Experimentally, MnAl2O4 (Fd-3m) has a shear modulus of 88.7 GPa (single crystal, Brillouin scattering), a C11 of 271.3 GPa (single crystal, Brillouin scattering), a C44 of 124.9 GPa (single crystal, Brillouin scattering) and an ordered moment of 3.91 μB (cubic, for Mn, 4.2 K). Calculations on MnAl2O4 spinel [Fd-3m] with DFT-r2SCAN (remark: not the ground state) yield a shear modulus (Hill average) of 84.48 GPa, a Young's modulus (Hill average) of 222.6 GPa, an elastic constant C11 of 275.4 GPa, an elastic constant C44 of 113.8 GPa, a largest spin moment on one atom of 4.460 μB and a transverse speed of sound in a polycrystal of 4.500 km/s.
With v2-sregTM, we obtain for Mg substituting for Ti (13-fold site) in Ti3FeIr2 [P4/mmm] (8.33% Mg) a density of states within about 0.4 eV of the Fermi level of 0.696 states/eV per atom.
With SevenNet-0 (machine-learned potential), we obtain for rhombohedral LiFeSnPbO6 [No. 146] (remark: doubtful: the cell and its end members may not have kept one structure) an energy of mixing from LiFePb2O6 and LiFeSn2O6 in the R3 structure of 8.913 meV/atom.
Calculations on monoclinic Sr4Al2Ge2AsP [No. 6] with DFT-PBEsol yield a volume of 28.2 Å³ per atom.
With DFT-HSE06, we obtain for the (11-20) surface of Zr2WVC4 [R3m] (4.7 Å film) a calculated band gap of 0.00 eV.
With DFT (LDA), we obtain for the (1 1 0) facet of monoclinic La3Au2As4 [No. 12] (7.9 Å slab) a work function of 4.05 eV.
Calculations on a Zr_Ti center in tetragonal TiPd2Zn [No. 139] (on 1 of 8 sublattice sites) with optPBE-vdW (remark: doubtful: the average over energy may be far from the value at the Fermi level itself, and can even change the other way) yield a density of states within about 0.4 eV of the Fermi level of 0.779 states/eV per atom.
Calculations on the (1 0 0) facet of orthorhombic TaPt2Pd [No. 59] (13.6 Å slab) with DFT-r2SCAN yield a density of states within about 0.2 eV of the Fermi level of 0.391 states/eV per atom.